First-principles data

compound	symmetry	case	observed	functional	remark	result
In$_3$Ga$_2$Al$_3$P$_8$	Cm	+0.75% (001) biaxial strain	-	SCAN	-	computed band gap 1.71 eV
TiTaMo$_2$	Fm$\bar{3}$m	-	-	EAM (force field)	without LO-TO splitting	highest phonon wavenumber at q = 0 (without LO–TO splitting) 243 cm^-1
hcp Ag	P63/mmc	-	volume 17.81 Å³/atom (diffraction)	SCC-DFTB (tight binding)	-	volume per atom 19.3 Å³ per atom
MgCo$_6$Ge$_6$	P6/mmm	+0.5% (10$\bar{1}$0) biaxial strain	unstrained MgCo6Ge6 (P6/mmm): a = 5.071, c = 7.745 Å (diffraction)	DFT (PBE)	-	length of lattice vector c 7.753 Å; density ρ 7.825 g/cc; average nearest-neighbour interatomic distance 2.456 Å; shortest Co–neighbor distance in the first coordination shell 2.425 Å; maximum distance from Co to its first-shell neighbors 2.634 Å; strain perpendicular to the (10$\bar{1}$0) plane -0.309 %
Ti$_3$V$_2$CN$_4$	R$\bar{3}$m	ε = +2.4% along [11$\bar{2}$0], all other strain components zero	-	DFT (LDA)	-	density of states within about 0.2 eV of the Fermi energy 0.506 states/eV per atom; elastic strain energy 8.941 meV per atom; uniaxial stress (+ tensile, − compressive) 13.45 GPa
cubic BaTiO3	Pm-3m	-1% uniaxial strain along [001]	unstrained BaTiO3 (Pm-3m): band gap 3.41 eV (thermal gap from high-temperature equilibrium conductivity (above 600 C), conductivity minimum vs PO2)	hybrid DFT (HSE06)	-	computed band gap 3.20 eV
CdZnO2	P4/mmm	at 1 GPa	-	optB88-vdW	-	density of states within about 0.2 eV of the Fermi energy 0.080 states/eV per atom
LaAu$_2$	Imma	-	-	PBE+D3(BJ)	doubtful: it includes the strain energy of another functional's geometry	formation energy per atom -0.77 eV per atom